{"compound": "tetragonal WZn2Ag", "space_group": "P4/mmm", "method": "vdW-DF3-opt1", "formation energy per atom [eV atom⁻¹]": 0.11}
{"compound": "monoclinic Ga2S3", "space_group": "Cm", "method": "DFT (LDA)", "formation energy per atom [eV atom⁻¹]": -0.79, "experiment": "Ga2S3 (Cc): formation enthalpy = -516 kJ/mol (298 K, thermochemical tables)"}
{"compound": "Mg2ScZn", "space_group": "P4mm", "method": "SCAN+rVV10", "remark": "doubtful: it includes the strain energy of another functional's geometry", "formation energy per atom [eV atom⁻¹]": -0.17}
{"compound": "cubic IrAsSe", "space_group": "P213", "method": "DFT-PBEsol", "formation energy per atom [eV atom⁻¹]": -0.55}
{"compound": "AuPbAsO4", "space_group": "P-1", "method": "MACE-MPA-0 (machine-learned potential)", "remark": "doubtful: it relaxed to a cell whose proportions differ from the given one's by over 8%", "formation energy per atom [eV atom⁻¹]": -1.17}
{"compound": "tetragonal PdIn2", "space_group": "I4/mcm", "method": "DFT (LDA)", "remark": "doubtful: it includes the strain energy of another functional's geometry", "formation energy per atom [eV atom⁻¹]": -0.42}
{"compound": "Lu2ZrRh", "space_group": "P4/mmm", "method": "MS2", "remark": "doubtful: it includes the strain energy of another functional's geometry", "formation energy per atom [eV atom⁻¹]": -0.39}
{"compound": "Pd4Se3S5", "space_group": "P3m1", "method": "DFT (LDA)", "remark": "doubtful: it includes the strain energy of another functional's geometry", "formation energy per atom [eV atom⁻¹]": -0.36}
{"compound": "tetragonal AuCuSb2Se4", "space_group": "I-4", "method": "r2SCAN+D3(BJ)", "formation energy per atom [eV atom⁻¹]": 0.05}
{"compound": "orthorhombic CsRbNa2Ti2O6", "space_group": "Amm2", "method": "hybrid DFT (HSE06)", "formation energy per atom [eV atom⁻¹]": -2.51}
{"compound": "triclinic Ag2Ga2SeSTe2", "space_group": "P1", "method": "hybrid DFT (HSE06)", "formation energy per atom [eV atom⁻¹]": -0.49}
{"compound": "rhombohedral InGa4NAs4", "space_group": "R3m", "method": "vdW-DF", "remark": "doubtful: it includes the strain energy of another functional's geometry", "formation energy per atom [eV atom⁻¹]": -0.19}
{"compound": "Ti3Ir2NiAl3", "space_group": "P-62m", "method": "DFT (LDA)", "formation energy per atom [eV atom⁻¹]": -0.82}
{"compound": "MnCoS2", "space_group": "P-4m2", "method": "SOGGA", "remark": "doubtful: it includes the strain energy of another functional's geometry", "formation energy per atom [eV atom⁻¹]": -0.61}
{"compound": "tetragonal LuAuO", "space_group": "P4/nmm", "method": "MS0", "formation energy per atom [eV atom⁻¹]": -2.31}
{"compound": "cubic Sr2VWO6", "space_group": "Fm-3m", "method": "vdW-DF-cx", "remark": "not the ground state; doubtful: it includes the strain energy of another functional's geometry", "formation energy per atom [eV atom⁻¹]": -2.95}
{"compound": "B1 GaP", "method": "hybrid DFT (HSE06)", "formation energy per atom [eV atom⁻¹]": -0.01, "experiment": "GaP (sphalerite, F-43m): formation enthalpy = -24.4 kcal/mol (298 K, dissociation pressure)"}
{"compound": "tetragonal CaPt2SiGe", "space_group": "I4mm", "method": "vdW-DF-cx", "formation energy per atom [eV atom⁻¹]": -0.82}
{"compound": "α-NaAlO2", "space_group": "R-3m", "method": "r2SCAN+D4", "formation energy per atom [eV atom⁻¹]": -2.88, "experiment": "NaAlO2 (Pna21): formation enthalpy = -1133 kJ/mol (298 K)"}
{"compound": "orthorhombic Na3VS2Se2", "space_group": "Fmm2", "method": "PET-OMAD-S (machine-learned potential)", "formation energy per atom [eV atom⁻¹]": -0.95}
{"compound": "CaIn2S4", "space_group": "Cccm", "method": "DFT-PBEsol", "formation energy per atom [eV atom⁻¹]": -1.03}
{"compound": "orthorhombic BaPbZr2O6", "space_group": "Imm2", "method": "DFT-PBEsol", "formation energy per atom [eV atom⁻¹]": -2.95}
{"compound": "Gd3InO", "space_group": "P-4m2", "method": "DFT-PBEsol", "formation energy per atom [eV atom⁻¹]": -1.52}
{"compound": "cubic NaBi2", "space_group": "Fd-3m", "method": "DFT (r2SCAN)", "remark": "doubtful", "formation energy per atom [eV atom⁻¹]": -0.14}